Crystal	Space group	Functional	Result	measured
B₂S₂O₉	C2	DFT-PBE	ΔH_f -1.6 eV/atom	-
Na₂LaGdTe₄	Cccm	r2SCAN+rVV10	average volume per atom 33 A^3/atom	-
Na₂Ga₂O(BO₃)₂	Ama2	DFT-HSE06	theoretical smallest direct gap 5.82 eV; density ρ 3.36 g/cm^3; energy relative to the most stable decomposition products 14 meV atom⁻¹	-
LiV₂I₆	Fdd2	r2SCAN+rVV10	ΔH_f -0.9 eV/atom	-
YNi₂In	Fm3̄m	DFT-r2SCAN	net magnetic moment μ 0.0 μB per atom	-
RbPbYF₆	P6̄	DFT-r2SCAN	net magnetic moment μ 0.0 μB per atom	-
VMnNi2As2	P-4m2	DFT-r2SCAN	density ρ 7.04 g/cm^3; energy relative to the most stable decomposition products 68 meV atom⁻¹; cohesive energy of the solid 4.21 eV/atom; total DOS at the Fermi energy 0.48 per eV per atom	-
Na2FeAlO4	Pc	DFT-PBE	max. atomic moment 3.56 Bohr magnetons; magnetization 0.00 T; E(lowest non-FM order) − E(FM) -9 meV per magnetic atom	-
KGaO₂	Cmce	DFT-r2SCAN	density ρ 3.60 g/cm^3; energy relative to the most stable decomposition products 49 meV atom⁻¹; cohesive energy of the solid 4.34 eV/atom	KGaO2 (Pbca): density 3.78 g/cm³
Li₂ZnPb	Fm3̄m	DFT-r2SCAN	ΔH_f -0.2 eV/atom	-
LiSiBO₄	C222₁	DFT-r2SCAN	r2SCAN high-frequency relative permittivity 2.63	-
Sr₂BN₂Br	R3̄m	DFT-r2SCAN	net magnetic moment μ 0.0 μB per atom	-
Cs₂NaMnF₆	C2/m	r2SCAN+U	density ρ 4.42 g/cm^3; energy relative to the most stable decomposition products -6 meV atom⁻¹	-
LaBiIrO6	P-1	DFT-r2SCAN	max. atomic moment 0.99 Bohr magnetons; magnetization 0.00 T; E(lowest non-FM order) − E(FM) -80 meV per magnetic atom	-
CsCoO₂	Pna2₁	r2SCAN+U	max. atomic moment 2.68 Bohr magnetons; magnetization 0.00 T; E(lowest non-FM order) − E(FM) -276 meV per magnetic atom	CsCoO2 (Cmce): ordered moment 2.628 μB (for Co, 300 K, neutron powder diffraction)
Cs₂TcF₆	P3̄m1	DFT-r2SCAN	net magnetic moment μ 0.0 μB per atom	-
LiMn₂F₆	P1	r2SCAN+U	theoretical E_g 0.9 eV	-
Mn2FeSb2	Pnma	DFT-r2SCAN	max. atomic moment 3.72 Bohr magnetons; magnetization 0.00 T; abs((N_↑ − N_↓)/(N_↑ + N_↓)) at E_F 0.0 %; E(lowest non-FM order) − E(FM) -45 meV per magnetic atom	-
La₂CoO₂S₂	P4₂/nmc	DFT-r2SCAN	max. atomic moment 2.23 Bohr magnetons; magnetization 0.00 T; E(lowest non-FM order) − E(FM) -104 meV per magnetic atom	-
Cu₂ZnHfTe₄	P4̄2m	HSEsol	net magnetic moment μ 0.0 μB per atom	-
RbIBr₂	Pnma	r2SCAN+rVV10	ΔH_f -1.1 eV/atom	-
LiNbBr₆	R3̄	r2SCAN+D4	energy relative to the most stable decomposition products 37 meV atom⁻¹	-
Mo₉P	Pmm2	DFT-PBE	density ρ 9.54 g/cm^3; energy relative to the most stable decomposition products 36 meV atom⁻¹; cohesive energy of the solid 6.14 eV/atom; total DOS at the Fermi energy 0.62 per eV per atom	-
CsCuF₄	P6̄2m	DFT-r2SCAN	ΔH_f -2.2 eV/atom	-